Crystal & Space group & System & measured & Functional & Remark & Result \\
\hline
Ti$_3$Ru & P4/mmm & - & - & LDA (VWN) & - & density of states within about 0.2 eV of the Fermi level 1.289 states/eV per atom; mean Fermi velocity 2.801 10⁵ m/s \\
HfZrTiMnAl$_3$ & P3m1 & - & - & SevenNet-l3i5 (machine-learned potential) & - & elastic Debye temperature 352.1 K \\
full-Heusler MnCo$_2$Ge & - & under uniaxial strain of +1.6% in the [111] direction, other dimensions fixed & unstrained MnCo2Ge (Fm-3m): ordered moment = 3.61 μB (for Mn, spin moment, neutron scattering) & DFT-PBEsol & - & density of states within about 0.2 eV of the Fermi level 0.324 states/eV per atom; mean Fermi velocity 5.023 10⁵ m/s; spin polarisation near the Fermi level 96.71 %; largest spin moment on one atom 3.005 μB; energy relative to the unstrained cell 3.586 meV/atom; uniaxial stress, positive in tension 6.157 GPa \\
Ru$_2$Cu & R32 & at the lattice parameters of Ru$_2$Pt & - & hybrid DFT (HSE06) & - & density of states within about 0.2 eV of the Fermi level 0.972 states/eV per atom \\
HfTi4S4Se6 & P3m1 & -2.4% uniaxial strain along [1-100] & - & HISS+SOC & - & density of states within about 0.4 eV of the Fermi level 0.132 states/eV per atom \\
ordered Cd$_{0.75}$Zn$_{0.25}$S$_{0.25}$Te$_{0.75}$ & R3m & +3% (11$\bar{2}$0) biaxial strain, out-of-plane dimension fixed & - & DFT-PBEsol & - & energy relative to the unstrained cell 17.02 meV/atom; mean in-plane stress, positive in tension 2.831 GPa \\
MgLa₂TlN & P4/mmm & - & - & DFT (r2SCAN) & without LO-TO splitting & highest zone-center phonon frequency 339 cm-1 \\
ordered GdCoSi$_{2.5}$Ge$_{0.5}$ & Amm2 & - & - & PBEsol+SOC & - & density of states within about 0.2 eV of the Fermi level 0.333 states/eV per atom; largest spin moment on one atom 6.696 μB; largest orbital moment on one atom, in size 0.073 μB \\
Ba2AgGa & R3m & - & - & r2SCAN+rVV10 & - & density of states within about 0.2 eV of the Fermi level 0.716 states/eV per atom \\
strontium gallium aluminum sulfide SrGaAlS₄ & P4/nbm, #125 & same cell size and shape as SrGaAlSe₄ & - & hybrid DFT (HSE06) & - & theoretical band gap 3.54 eV \\
Sc$_2$NO & C2/m & - & - & DFT-PBEsol & - & theoretical band gap 0.00 eV \\
ordered Mg$_{0.75}$Hg$_{0.25}$S & P$\bar{4}$3m & P = 1 GPa & - & PET-MAD-S 1.6 (machine-learned potential) & - & volume 23.1 Å³/atom \\
δ-WC & - & under +6.75% shear between [0001] and [11$\bar{2}$0] & - & DFT (r2SCAN) & - & mean distance to the nearest neighbour 2.140 Å; shortest distance from W to its first shell of neighbours 2.140 Å; longest distance from W to its first shell of neighbours 2.266 Å \\
N & P4$_2$/mnm & - & N2 (Pa-3): optical gap = 8.5 eV (film, 6 K, VUV absorption) & r2SCAN+D3(BJ) & - & theoretical band gap 7.62 eV \\
MnCo$_7$ & Fm$\bar{3}$m & - & - & SevenNet-l3i5 (machine-learned potential) & - & bulk modulus 153 GPa \\
NbW3Mo2C3 & P3m1 & - & - & DFT (LDA) & doubtful: it includes the strain energy of another functional's geometry & formation energy -0.16 eV/atom \\
Ca$_2$YCu$_3$ & P4/mmm & - & - & PET-MAD-S 1.6 (machine-learned potential) & - & shear modulus (Hill average) 25.27 GPa; Young's modulus (Hill average) 64.60 GPa; elastic constant C11 82.65 GPa; elastic constant C12 31.36 GPa; elastic constant C13 30.67 GPa; elastic constant C33 85.86 GPa \\
NiSnF$_6$ & R$\bar{3}$ & P = 10 GPa & - & PBEsol+U & - & theoretical band gap 3.17 eV \\
BaSrAu4Ag2Zn4 & C2/m & at 6 GPa & - & r2SCAN+SOC & - & density of states within about 0.4 eV of the Fermi level 0.312 states/eV per atom \\
NiAuSn & I4/mmm & - & - & AM05 & - & volume 16.9 Å³/atom \\
K$_2$CdSiSe$_4$ & I$\bar{4}$ & - & - & r2SCAN+D3(BJ) & - & lowest optical phonon at the zone centre (negative if imaginary) 41.89 cm⁻¹; mean electronic relative permittivity 4.668; long-wavelength refractive index (mean over directions) 2.161; birefringence (extraordinary less ordinary index) -0.116 \\
TiCu$_2$Co$_2$ & I4/mmm & - & - & r2SCAN+rVV10 & - & volume 12.1 Å³/atom \\
Zr4Cr & R-3m & - & - & MACE-MPA-0 (machine-learned potential) & - & shear modulus (Hill average) 26.64 GPa; Young's modulus (Hill average) 72.83 GPa; elastic constant C11 127.9 GPa; elastic constant C12 81.44 GPa; elastic constant C13 66.16 GPa; elastic constant C33 137.6 GPa \\
L10 ZnPt & - & - & - & DFT-PBEsol & - & density of states within about 0.4 eV of the Fermi level 0.219 states/eV per atom; highest zone-centre vibration of the computed cell 205.9 cm⁻¹ \\
stannite Cu$_2$HgSnS$_4$ & - & +0.75% (001) biaxial strain & - & MACE-MPA-0 (machine-learned potential) & - & lowest optical phonon at the zone centre (negative if imaginary) 45.57 cm⁻¹ \\
Sc$_4$Zr$_2$Bi$_2$ON & I4/mmm & - & - & DFT (r2SCAN) & - & elastic constant C33 146.6 GPa; elastic constant C44 7.67 GPa; Poisson's ratio (Hill average) 0.382 \\
Mg2CoZn2In & C2/m & - & - & PET-OMat-S (machine-learned potential) & - & lowest optical phonon at the zone centre (negative if imaginary) 32.71 cm⁻¹ \\
Ag$_2$CdSiSe$_4$ & I$\bar{4}$2m & - & - & B3LYP+SOC & - & bulk modulus 45 GPa \\
SnPbMg2SeTe3 & Pm & - & - & BEEF-vdW & - & mean electron effective mass 0.24 m_e \\
RhGe$_2$ & Fm$\bar{3}$m & - & - & WC & - & lowest optical phonon at the zone centre (negative if imaginary) 166.4 cm⁻¹ \\
Rb$_2$Cd$_2$SSe$_2$ & C2/m & - & - & optB88-vdW & - & mean electron effective mass 0.21 m_e \\
RuAuF$_6$ & R$\bar{3}$ & - & - & DFT (r2SCAN) & not the ground state & lowest optical phonon at the zone centre (negative if imaginary) 70.28 cm⁻¹ \\